Computed values

Within r²SCAN, tetragonal BiCa5Ga2 [#140] is found to have a μ_0M of 0.091 T and a spin polarization at the Fermi level of -4 %.

tetragonal AlMnNi6 [#123] was studied in r²SCAN, where its μ_0M equals 0.85 T and its spin polarization at the Fermi level equals -22 %. Experimentally, Mn0.5Al0.5Ni3 (alloy, Pm-3m) has a saturation moment per atom of 0.465 μB (Spontaneous magnetisation extrapolated to 0 K).

CeZrMoO6 [P42nm] was studied in r2SCAN+U, where its μ_0M equals 0.19 T.

Within r2SCAN+U, monoclinic AcB2CeO6 [#15] is found to have a μ_0M of 0.087 T.

Within r²SCAN, monoclinic As4Hf2Pd4V [#6] is found to have a μ_0M of 0.085 T and a spin polarization at the Fermi level of 52 %.

Within r²SCAN, TiMnFeGe [F-43m] is found to have a μ_0M of 1.01 T and a spin polarization at the Fermi level of -22 %.

Within r²SCAN, tetragonal Co2MnNi9 [#123] is found to have a μ_0M of 1.28 T and a spin polarization at the Fermi level of -70 %.

Within r²SCAN, Y2HfCo9 [R-3m] is found to have a μ_0M of 0.81 T and a spin polarization at the Fermi level of -62 %.